Calculated properties

compound; symmetry; case; method; remark; electron affinity (EA) [eV]; experiment
CsMgCl3; -; thin film exposing the (11-20) face, thickness: approx. 7 Å, indexing: ordered cell; PBE0@PBE; -; 1.45; -
WSSe; -; neutral S vacancy in a sheet, 36-atom cell; GGA-PBE; doubtful; 4.37; -
alpha-Ga2O3; R-3c; (0001) surface, 9.0 Å film; HSE06@PBE; -; 3.45; Ga2O3 (β): electron affinity 4 eV (bulk)
Sr3P4; Fdd2; (010) surface, 4.3 Å thick film; HSE06@PBE; -; 1.56; -
GeSi2N4; P21/m; (010) surface, 5.9 Å thick film; GGA-PBEsol; -; 4.64; -
B3 AlSb; -; (110) surface, 6.5 Å thick film; HSE; -; 4.95; electron affinity 3.6 eV ((110) face, photoelectric threshold minus the band gap)
α-PbO; P4/nmm; free-standing 2D crystal, 2L; HSE06@PBE; -; 2.16; -
PbSO3; P21/m; (010) surface, 8.0 Å thick film; HSE06@PBE; -; 3.12; -
Ga3Te2S; -; free-standing 2D crystal; PBE+D3; -; 3.78; -
LaTaO4; C2/c; (010) surface, 11.4 Å thick film; r²SCAN; -; 2.63; -
Sc3Al2N5; I4/mmm; (110) surface, 4.3 Å thick film; GGA-PBE; -; 2.29; -
CuAlI4; C2/m; free-standing 2D crystal, 3L; optB86b-vdW; -; 4.43; -